formula & space group & case & lab value & theory & result \\
\hline
SnPbGe2Se4 & Pm & +1.5% biaxial strain in the (001) plane & - & rVV10 & CBM effective mass 0.26 m_e \\
ordered Pd2Ge0.75Si0.25 & Pmm2 & at a pressure of 4 GPa & - & r²SCAN & mean density of states in a window of roughly ±0.4 eV centred on E_F 0.416 states/eV per atom \\
AgInPCl & P3m1 & - & - & PBEsol & CBM effective mass 0.12 m_e \\
ZrSi2 & Cmcm & +1.2% biaxial strain in the (001) plane & unstrained ZrSi2 (Cmcm): volume 16.79 Å³/atom (diffraction) & PBE & atomic volume 17.1 A^3/atom \\
CoRhNiAl3 & P3m1 & - & - & PBEsol & mean density of states in a window of roughly ±0.2 eV centred on E_F 0.631 states/eV per atom; electron spin polarization in an energy window around E_F -3.71 %; largest on-site spin moment 0.341 μB; unscreened plasma energy averaged over polarisation directions 5.149 eV; free-carrier plasma energy in the ab plane 5.138 eV; Drude plasma energy ħω_p along the c axis 5.170 eV \\
AlCu & P-1 & - & - & r2SCAN+D4 & mean density of states in a window of roughly ±0.2 eV centred on E_F 0.201 states/eV per atom \\
Na3ScI6 & Fm-3m & at 3 GPa & - & PBEsol & atomic volume 35.1 A^3/atom \\
ordered Sn0.5Si0.5O2 & F-43m & - & - & GLLB-SC & theoretical VBM–CBM gap 6.22 eV \\
SrZnOTe & Cmcm & - & - & HSEsol & theoretical smallest direct gap 1.241 eV \\
Sr2CuO4 & I4/mmm & -3% [001] uniaxial strain & - & vdW-DF & atomic volume 14.0 A^3/atom \\
Ga3AlN4 & Cm & - & Ga3AlN4 (alloy, P63mc): band gap 3.95 eV (film, 106 nm, 300 K, spectroscopic ellipsometry) & GLLB-SC & theoretical smallest direct gap 3.634 eV \\
SiC2 & P-3m1 & ε_biax = +0.5% in the (0001) plane & - & non-SCC DFTB (tight binding) & lowest ω_opt(Γ) (< 0 if imaginary) 225.5 cm^-1 \\